DFT results

Within r2SCAN meta-GGA, the (023) surface of TmTa2N4 (Cmcm) is found to have a work function of 4.13 eV.
tetragonal ErV4Al8 (I4/mmm, #139) was studied in r2SCAN meta-GGA, where its formation enthalpy equals -0.36 eV/atom.
triclinic Cr8O21 (P-1, #2) was studied in r2SCAN meta-GGA, where its average volume per atom equals 13.9 Å³/atom.
Within r2SCAN meta-GGA, trigonal MgSb4Se7 (P-3m1, #164) is found to have a ρ of 5.43 g/cm3, an energy above the convex hull of competing phases of 34 meV atom⁻¹ and a cohesive energy Ec of 2.92 eV/atom.
Within Meep, on r2SCAN, cubic Th2Co6B (Fm-3m, #225) is found to have a 365 nm extinction ratio as a wire-grid polarizer of 43.3 dB and a wire-grid transmission for the passed polarisation at 365 nm of 62 %.
Within r2SCAN meta-GGA, Y3AlO (Pm-3m) is found to have a transport spin polarization (negative if minority spins dominate) of 0.00 %, a smallest principal plasma frequency of 3.97 eV, a largest principal plasma frequency of 3.97 eV, a ρ × λ of 14.8 10⁻¹⁶ Ω m², a resistivity–mean free path product along the most favorable axis of 14.8 10⁻¹⁶ Ω m² and a highest ρλ among the transport axes of 14.8 10⁻¹⁶ Ω m².
Within Boltzmann equation in PET-OMat, on a structure that the potential relaxed and DFT didn't, Mg4VO5 (I4/m) (temperature: 300) (remark: without scattering by spins) is found to have a lattice contribution to the thermal conductivity along b at 300 K (Boltzmann transport, ML interatomic potential) of 21.46 W m-1 K-1 and a MLIP-based BTE lattice thermal conductivity along c at 300 K of 24.07 W m-1 K-1.
stranskiite (CuZn2(AsO4)2) was studied in r2SCAN+U, where its ρ equals 5.03 g/cm3 and its energy above the convex hull of competing phases equals -16 meV atom⁻¹. In the lab, CuZn2(AsO4)2 (P-1) shows a density of 5.23 g/cm³ (stranskiite, printed as specific gravity).
Within r2SCAN meta-GGA, the (1 1 0) surface plane of monoclinic Pd2AsSe (P21/c, #14) is found to have a work function of 5.05 eV.
tetragonal Li4CdIn3 (P-4m2, #115) was studied in G₀W₀@r2SCAN, where its inelastic lifetime τ of 2 eV electrons in the G0W0 approximation equals 20.6 fs, its G0W0 electron inelastic mean free path at 2 eV equals 14.0 nm, its G0W0 electron inelastic mean free path at 5 eV equals 2.6 nm, its G0W0 hole lifetime at 2 eV equals 7.2 fs and its G0W0 hole inelastic mean free path at 2 eV equals 5.3 nm.
The (0 1 0) surface plane of orthorhombic CsYHgSe3 (Cmcm, #63) was studied in r2SCAN meta-GGA, where its surface energy γ equals 0.22 J/m^2.
Within r2SCAN meta-GGA, orthorhombic Pt2Al (Pmma, #51) is found to have an average volume per atom of 14.6 Å³/atom.
cubic Ga7AlAs8 (F-43m, #216) was studied in HSE06 hybrid DFT, where its ρ equals 5.05 g/cm3 and its energy above the convex hull of competing phases equals 1 meV atom⁻¹.
Within r2SCAN meta-GGA, the (111) surface of Mn2Ir (Cmmm) is found to have a surface energy γ of 2.32 J/m^2.
MgS (F-43m) was studied in r2SCAN+rVV10, at 300 K with vibrations, where its r2SCAN volume at 300 K including vibrational effects equals 22.69 Å³/atom. When MgS (Fm-3m) is measured, the volume is 17.61 Å³/atom (diffraction).
Within r2SCAN+rVV10, orthorhombic In4AsP3 (Amm2, #38) is found to have a magnetization M of 0.00 μB per atom.